Computed values

DFT (r2SCAN) predicts that the (100) surface of BeCN2 [Cmc21] has a surface energy of 0.46 J/m².

DFT (r2SCAN) gives α-GaLiO2 a bulk modulus of 141 GPa.

r2SCAN+rVV10 predicts that AsO5V [P4/n, No. 85] has a volume of 11.4 Å³ per atom. When AsO5V (P21/c) is measured, the volume is 11.92 Å³/atom (298 K, diffraction).

DFT (r2SCAN) gives the (311) face of Fe4ScZr [F-43m, No. 216] a surface energy of 2.26 J/m².

DFT (r2SCAN) predicts that a hydrogen interstitial defect in Al6Gd5LaO18 [P2_1/m, No. 11] (remark: may include the filling of a band) has a binding energy of one added H atom of -3.56 eV.

DFT (r2SCAN) predicts that ordered Mg1.5Zn3.5TeO8 [C222_1, No. 20] has a shear modulus of 63 GPa and a Young's modulus of 166 GPa.

hybrid DFT (HSE06) gives Ni2O7Y2 [Imma, No. 74] a calculated least direct gap of 1.63 eV.

DFT (r2SCAN) predicts that AlH2OsTh [P6_3/mmc, No. 194] has a net magnetic moment of 0.00 μB per atom.

the study of doping limits (r2SCAN+rVV10, against HSE06's band edges) gives ordered Hg0.3125Cd0.6875P2 [P1, No. 1] a n-type doping limit below the conduction-band bottom of 0.28 eV and a p-type doping limit above the valence-band top of -0.11 eV.

r2SCAN+rVV10 gives Cu2NiSb2Zn [I2_12_12_1, No. 24] a volume of 16.9 Å³ per atom.

hybrid DFT (HSE06) predicts that tetragonal LaVO4 [I41/amd] has a calculated least direct gap of 4.60 eV and a calculated band gap with spin-orbit coupling of 4.58 eV. In experiments on LaVO4 (monoclinic monazite, P21/c), the band gap is 3.5 eV (powder).

r2SCAN+U gives delafossite CoCuO2 [R-3m, No. 166] a bulk modulus of 201 GPa.

DFT (r2SCAN) predicts that Hf4N5Ta [I4/mmm, No. 139] has a net magnetic moment of 0.00 μB per atom.

DFT (r2SCAN) gives the (10-14) face of CaMoN4Ti2 [P6_3/mmc, No. 194] a work function of 3.54 eV.

DFT (r2SCAN) gives CoFe5HfZr2 [P-3m1, No. 164] a net magnetic moment of 1.18 μB per atom.

hybrid DFT (HSE06) gives Li2O5Sc2Sr3Te2 [I4/mmm, No. 139] a calculated band gap of 3.21 eV.

DFT (r2SCAN) gives BaSr5V2O8(AsO4)2 [P-1] a calculated band gap of 4.27 eV.

DFT (r2SCAN) predicts that the (210) face of Mo3NPt [Pm-3m, No. 221] has a work function of 4.09 eV.

r2SCAN+rVV10 predicts that ordered Sr0.5Ca1.5O3 [P4/nmm, No. 129] has a net magnetic moment of 0.00 μB per atom.

DFT (r2SCAN) predicts that AgAu11Cu10Pd2 [P4mm, No. 99] has a net magnetic moment of 0.00 μB per atom.

hybrid DFT (HSE06) gives MoO15TaTcW2 [P-1, No. 2] a calculated least direct gap of 2.62 eV.

r2SCAN+rVV10 gives FSSb [Pna2_1, No. 33] a volume of 20.3 Å³ per atom.

r2SCAN+rVV10 predicts that Ba2S2SiTe2 [P2_1/m, No. 11] has a net magnetic moment of 0.00 μB per atom.

DFT (r2SCAN) gives O4SnTi [Cmmm, No. 65] a density of 5.67 g/cm³, an energy above competing phases of 25 meV/atom and a cohesive energy of 5.79 eV/atom.

DFT (r2SCAN) predicts that C2GeN4 [P-4n2, No. 118] has a density of 2.21 g/cm³, an energy above competing phases of 266 meV/atom and a cohesive energy of 5.24 eV/atom.

r2SCAN+U predicts that Co2O8Ti3 [R-3m, No. 166] has a bulk modulus of 152 GPa.

DFT (r2SCAN) predicts that Ir5La [Imma, No. 74] has a root-mean-square Fermi velocity of 2.43 10⁵ m/s, a plasma frequency along a of 2.65 eV, a plasma frequency along b of 2.63 eV and a plasma frequency along c of 2.77 eV.

hybrid DFT (HSE06) predicts that SnB4O7 [Pmn21] has a formation energy of -2.28 eV per atom.

DFT (r2SCAN) gives the (10-11) face of MoN2Zr [P6_3/mmc, No. 194] a work function of 2.97 eV.

r2SCAN+rVV10 gives the (001) surface of Cs3MgCl5 [I4/mcm] a surface energy of 0.30 J/m².

DFT (r2SCAN) predicts that double perovskite Ca2IrMgO6 has a volume of 11.4 Å³ per atom.

DFT (r2SCAN) predicts that AcC2Co [Amm2, No. 38] (remark: the magnetic order is undecided) has a largest atomic moment of 0.24 μB, a magnetisation of 0.00 T, a size of the spin polarisation at Fermi level of 0.00 % and a lead of parallel spins over the best other order of 0.0 meV per magnetic atom.